First-principles data

compound  symmetry  case  method  bulk modulus [GPa]  observed
SiGe  No. 156  -  GFN1-xTB (tight binding)  77  -
Ge$_2$SSe  No. 166  -  LDA  72  -
Ga$_3$Al$_2$N$_3$As$_2$  No. 160  -  MACE-MPA-0 (machine-learned potential)  93  -
body-centered cubic W  -  -  EAM (force field)  308  bulk modulus 311 GPa (bcc)
rock-salt HgTe  No. 225  started as rocksalt  GGA-PBE  47  HgTe (F-43m): bulk modulus 47.59 GPa
RuNiGe2  P21  -  SevenNet-0 (machine-learned potential)  133  -
TiNbVN$_3$  No. 12  -  MACE-MPA-0 (machine-learned potential)  256  -
WO3  Pm-3m  -  r²SCAN  258  WO3 (P21/c): bulk modulus 27 GPa
Sc$_2$BN$_3$  No. 139  -  GGA-PBE  118  -
Ta3Zr2CrN6  P3m1  -  PET-OMat-S (machine-learned potential)  256  -
Ga$_2$AlP$_2$Sb  No. 44  -  PET-MAD-S 1.6 (machine-learned potential)  68  -
TiTa$_2$NbAl$_8$  No. 44  -  PET-OMAD-S (machine-learned potential)  126  -
GaInSb$_2$  No. 156  -  revPBE  37  -
vacancy-ordered double perovskite Cs$_2$WCl$_6$  -  -  GGA-PBE  9  -
SnZn$_3$Hf$_4$O$_{12}$  No. 204  -  GGA-PBEsol  204  -
Al$_3$PAs$_2$  No. 119  -  r²SCAN+rVV10  83  -
IrCoNi$_2$Si$_4$  No. 6  -  PET-OMat-S (machine-learned potential)  179  -
PbTiO$_3$  No. 221  on the lattice of PbZrO3  PET-OMat-S (machine-learned potential)  80  unstrained PbTiO3 (tetragonal perovskite, P4mm): bulk modulus 82.4 GPa (powder, 298 K, Birch-Murnaghan fit, K0' fixed at 4, diamond-anvil X-ray diffraction)
Ag$_2$VNbO$_6$  No. 146  -  PET-OMat-S (machine-learned potential)  101  -
rock-salt ZnO  No. 225  -  rigid-ion Morse (force field)  191  bulk modulus 191 GPa (powder, 300 K, X-ray P-V-T Birch-Murnaghan fit)
tetragonal O6 Ru1 Sn1 Sr2  P4/mmm  -  MACE-MPA-0 (machine-learned potential)  151  -
GaAlAs$_2$  No. 31  -  GGA-PBE  64  -
B2 NiAl  Pm-3m  -  GGA-PBE  156  bulk modulus 166 GPa
cubic perovskite BaMoO$_3$  No. 221  -  PET-OMat-S (machine-learned potential)  150  -